C9H9CuIN3 (P-1): calculated and measured properties

Volume
- calculated, r2SCAN+rVV10: 10.93 Å³/atom
- expt.: 11.33 Å³/atom (100 K, diffraction)